DFT results

(100)-oriented tetragonal hafnium oxide surface, slab thickness = 7.1 Å by MACE-MPA-0+D3(BJ) (machine-learned potential) -> surface energy 1.4 J m⁻²
MgCu2SnSe4 (C2/m), (100) surface, 6.3 Å film by PBE+D3(BJ) -> workfunction 5.3 eV
Al<sub>3</sub>Co (P4/mmm), neutral V<sub>Co</sub>, 32-atom supercell, Co-rich conditions by MACE-MPA-0 (machine-learned potential) -> E<sub>f</sub> 0.9 eV
(111)-oriented La<sub>3</sub>Mg surface (Pm-3m), slab thickness = 5.8 Å by PBEsol -> DOS near E<sub>F</sub> (about ±0.2 eV) 1.503 states/eV per atom
(001)-oriented NaCl-type lanthanum antimonide surface, slab thickness = 16.4 Å by PBE -> surface energy 0.5 J m⁻²
ordered Na<sub>0.5</sub>K<sub>0.5</sub>H (P4/mmm) by PBE -> cell volume per atom 19 Å3/atom
hafnium diselenide, 2D sheet by CHGNet 0.3.0 (machine-learned potential) -> mean 2D Young's modulus 22.75 N/m
khatyrkite (Al<sub>2</sub>Cu), (100)-oriented surface, slab thickness = 12.1 Å by PBEsol -> workfunction 4.4 eV
ordered Zr<sub>0.5</sub>Ti<sub>0.5</sub>N (R-3m), W<sub>Zr</sub>, 25% W substitution by LDA -> DOS near E<sub>F</sub> (about ±0.4 eV) 0.411 states/eV per atom
(11-20)-oriented PbSe<sub>2</sub>Sn surface (R-3m), slab thickness = 4.3 Å by HSE03 -> theoretical band gap 1.7 eV
WSiC2 (P3m1), (11-20) surface, 7.8 Å film by PBE -> mean NN distance 1.902 Å, extent of the slab's atomic coordinates along the surface normal 6.418 Å, closest atom–atom distance 1.818 Å
RbSrCO3F (P-6m2) by r²SCAN+D3(BJ) -> cell volume per atom 16 Å3/atom [observed: volume = 16.65 Å³/atom (293 K, diffraction)]
(110)-oriented ordered Mg<sub>0.5</sub>Cd<sub>0.5</sub>S surface (P4/mmm), slab thickness = 13.3 Å by PBEsol -> conduction band minimum below the vacuum level 4.7 eV
HfSeTe (P3m1), sheet, 1 layer by PW91 -> DOS near E<sub>F</sub> (about ±0.2 eV) 0.223 states/eV per atom
titanium tetrabromide (C2/c) by PBE+D3(BJ) -> harmonic mean of the directional hole effective masses 0.915 mₑ
(11-20)-oriented Al<sub>3</sub>As<sub>2</sub>P surface (P3m1), slab thickness = 4.0 Å by r2SCAN -> surface energy 0.7 J m⁻²
ordered MoS<sub>0.5</sub>Se<sub>1.5</sub> (P3m1), Sc<sub>Mo</sub> (next to 6 Se), 1 in every 8 substituted by PBE0 -> theoretical largest eigenvalue gap in the neighborhood of the Fermi level 0.380 eV, theoretical gap between the highest occupied and lowest unoccupied levels 0.000 eV, highest spin moment of any atom 0.290 Bohr magnetons
gallium(III) sulfide (R-3c) by PET-OMat-S (machine-learned potential) -> ΔH<sub>f</sub> -0.5 eV/atom [observed: Ga2S3 (Cc): formation enthalpy = -122.8 kcal/mol (298 K)]
In2Ga3Al3N8 (Pm), neutral In vacancy (site 1 of 2), 32-atom cell by PBE+D3(BJ) (remark: doubtful: the moment doesn't fit the electron count, so bands are partly filled on this k-mesh) -> total spin moment per cell 2.749 Bohr magnetons, highest spin moment of any atom 0.663 Bohr magnetons
gold(I) iodide (P4<sub>2</sub>/ncm), 2D sheet, 2 ML by LDA -> theoretical direct band gap 1.779 eV
ordered Ga<sub>0.5</sub>Al<sub>1.5</sub>O<sub>3</sub> (R3), Sn<sub>Al</sub> (site 2 of 3), 16.7% Sn substitution by r²SCAN+D3(BJ) (remark: doubtful) -> total spin moment per cell 0.440 Bohr magnetons, highest spin moment of any atom 0.163 Bohr magnetons
(11-20)-oriented CuO<sub>2</sub>Ti surface (R-3m), slab thickness = 8.7 Å by PBEsol -> mean NN distance 1.886 Å, extent of the slab's atomic coordinates along the surface normal 7.181 Å, closest atom–atom distance 1.821 Å
(11-20)-oriented C<sub>2</sub>HfSi surface (P6<sub>3</sub>mc), slab thickness = 6.6 Å by PBE -> surface energy 1.3 J m⁻²
CuRu<sub>3</sub> (P-6m2), Ag<sub>Cu</sub>, 25% Ag substitution by PBEsol -> DOS near E<sub>F</sub> (about ±0.4 eV) 0.731 states/eV per atom
AgCuSn (I4/mmm) by PBEsol -> a-axis lattice constant 4.122 Å, unit-cell edge length c 12.59 Å, ρ<sub>calc</sub> 9.006 g/cm3, mean NN distance 2.693 Å, closest atom–atom distance 2.655 Å
W2NbHfC3 (R3m), (11-20) slab, film thickness 4.7 Å by PBE -> theoretical band gap 0.0 eV
platinum diselenide, 2D sheet by PBEsol -> conduction band minimum below the vacuum level 4.3 eV
AsGaIn<sub>2</sub>N<sub>2</sub> (Imm2) by PBEsol -> DOS near E<sub>F</sub> (about ±0.2 eV) 0.164 states/eV per atom
ordered W<sub>0.75</sub>Mo<sub>0.25</sub>Si<sub>2</sub> (Pmmm), Al<sub>Si</sub> (next to 5 Si and 5 W), 1 in every 16 substituted by rev-vdW-DF2 -> DOS near E<sub>F</sub> (about ±0.4 eV) 0.178 states/eV per atom
Ba<sub>2</sub>O<sub>6</sub>RuTi (P4/mmm) by r2SCAN -> bulk modulus B 184 GPa
(101)-oriented Ca<sub>3</sub>Cl<sub>2</sub>Cu<sub>2</sub>O<sub>4</sub> surface (I4/mmm), slab thickness = 3.8 Å by PBE -> DOS near E<sub>F</sub> (about ±0.2 eV) 0.319 states/eV per atom
lead selenide (Cmcm) by r2SCAN (remark: doubtful: it includes the strain energy of another functional's geometry) -> ΔH<sub>f</sub> -0.6 eV/atom [observed: PbSe (Fm-3m): formation enthalpy = -0.544 eV/atom (298 K, hot-zone calorimetry)]